First-principles data

* hexagonal nickel sulphide: PBE V/N 13.5 A^3/atom [measured: volume = 13.60 Å³/atom (diffraction)]
* lautite (CuAsS) (Pnma), P substituting for As, 25% P: PBEsol+D3(BJ) electronic density of states near the Fermi level (within about 0.4 eV) 0.105 states/eV per atom
* wurtzite gallium mononitride (P63mc), (10-10) face, 8.3 Å slab: vdW-DF-cx ionization energy 5.71 eV [measured: GaN (P63mc): ionisation energy = 7.5 eV (p-type; sum of electron affinity and band gap)]
* BiSbS3 (C2/m), two-dimensional structure, 1-layer: r2SCAN+D3(BJ) ionization energy 6.05 eV
* In2AlGaO6 (Cm): r2SCAN hole eff. mass (directional harmonic avg.) 2.300 mₑ
* L11 PtCo, (11-20) face, 5.4 Å slab: PBEsol magnetic moment per atom 1.17 Bohr magnetons per atom
* monteponite (cadmium monoxide), (0 0 1) face, 4.7 Å slab: PET-OMAD-S (machine-learned potential) surface formation energy 0.64 J/m2 [measured: CdO (Fm-3m): mean surface energy = 0.5 J/m² (rough surface enthalpy from heat of dissolution of powder, heat of solution calorimetry)]
* Pd (palladium) (Fd-3m), (0 0 1) face, 8.4 Å slab: r2SCAN surface formation energy 1.63 J/m2 [measured: Pd (fcc, Fm-3m): mean surface energy = 2.1 J/m²]
* InGaTe2 (R3m): PBE+D3(BJ) unit cell dimension a 4.258 angstrom, unit cell dimension c 24.74 angstrom, crystal density 5.639 g/cm^3, nearest-neighbor distance averaged over all atoms 2.703 angstrom, average bond length from Te to its 3 closest atoms 2.784 angstrom
* rock-salt CaSe (Fm-3m), (001) surface, 11.9 Å film: RPBE E_vac − E_CBM 2.14 eV [measured: CaSe (Fm-3m): electron affinity = 2.32 eV (temperature dependence of conductivity and thermionic emission)]
* NiSnAs2 (R3m): PET-OMat-S (machine-learned potential) compression modulus 66 GPa
* Cu2O (Pn-3m), (111) surface, 9.8 Å film: PBE computed band gap 0.55 eV [measured: bulk Cu2O (cuprite, Pn-3m): band gap = 2.15 eV (time-resolved two-photon photoemission)]
* ScGe2SbTe5 (P3m1), neutral Sc vacancy, 36-atom cell, from the pure elements: LDA formation energy E_f 4.36 eV
* Hf2NbTi3C6 (C2/m), neutral C-site vacancy (VC) (next to 2 Hf, 1 Nb and 3 Ti), relative to the pure elements, supercell of 24 atoms: PBE formation energy E_f 1.06 eV
* chalcopyrite cadmium germanium diarsenide: PBEsol heat of formation -0.05 eV/atom [measured: formation enthalpy = -64.8 kJ/mol]
* orthorhombic zinc(II) chloride, (1 0 0) face, 9.6 Å slab: RPBE ionization energy 6.83 eV
* InAlPSb (R3m): PBEsol electronic density of states near the Fermi level (within about 0.4 eV) 0.114 states/eV per atom
* GeSiC (C2/m), (010) surface, 5.1 Å film: PBE nearest-neighbor distance averaged over all atoms 1.772 angstrom, z_max − z_min of the slab's atomic positions 3.691 angstrom, smallest interatomic separation 1.342 angstrom
* TiGeSi (C2/c), (0 0 1) face, 10.9 Å slab: PBE nearest-neighbor distance averaged over all atoms 2.567 angstrom, z_max − z_min of the slab's atomic positions 9.151 angstrom, smallest interatomic separation 2.478 angstrom
* SnGeSiN4 (Pm), substitutional C on the N site (CN) (site 8 of 8), 6.25% C-doped: r2SCAN total spin moment per cell 1 μB, maximum local spin moment 0.458 μB
* IrPtSi2, thin film exposing the (100) face, ca. 7 Å thick, in the ordered crystal's own setting: LDA unit cell dimension a 5.409 angstrom, cell parameter along the b axis 6.003 angstrom, nearest-neighbor distance averaged over all atoms 2.339 angstrom, thickness d from the bottommost to the topmost atom 5.239 angstrom
* NiSi (Pmmn), (010) surface, 4.9 Å film: PBEsol electron work function 4.72 eV [measured: NiSi (Pnma): work function = 4.82 eV]
* Na4PBr (R-3m): vdW-DF2 computed E_LUMO − E_HOMO 0.000 eV
* CrNbO4 (chromium orthoniobate) (I41md): MACE-MPA-0 (machine-learned potential) V/N 11.4 A^3/atom